First-principles data

formula & symmetry & experiment & theory & density of states within about 0.2 eV of the Fermi level [states/eV per atom] & mean Fermi velocity [10⁵ m/s] & spin polarisation near the Fermi level [%] & largest spin moment on one atom [μB] \\
\hline
NiFe & #166 & NiFe (alloy, Fm-3m): ordered moment 2.6 μB (for Fe, neutron diffuse scattering) & r2SCAN meta-GGA & 0.754 & 3.900 & -64.49 & 2.766 \\